Simulation summary

Mo3 S3 Se2 Te1 (space group Cm, no. 8); MACE-MPA-0+D3(BJ) (machine-learned potential); atomic volume: 19.8 Å³ per atom
HgMgSe2 (space group P3m1); DFT-HSE06; atomic volume: 27.9 Å³ per atom
Cu4 Ir1 Pd3 (space group P4/mmm, no. 123); MACE-MPA-0 (machine-learned potential); atomic volume: 13.7 Å³ per atom
Ga2 Ge2 O7 (space group C2/m, no. 12); SevenNet-l3i5 (machine-learned potential); atomic volume: 11.7 Å³ per atom
Nb9Fe2Ru (space group C2/m), -1% biaxial strain in the (001) plane; DFT-r2SCAN; atomic volume: 16.1 Å³ per atom
Ge1 Si7 Ta1 W3 (space group P4mm, no. 99); PET-MAD-S 1.6 (machine-learned potential); atomic volume: 13.7 Å³ per atom
TeO3 (space group R-3c), +3% uniaxial strain along [0001]; DFT-PBEsol; atomic volume: 11.7 Å³ per atom; vs measured: unstrained TeO3 (R-3c): volume = 11.35 Å³/atom (diffraction)
CaPd2AsP3 (space group Imm2), +2.4% biaxial strain in the (001) plane; DFT-r2SCAN; atomic volume: 20.5 Å³ per atom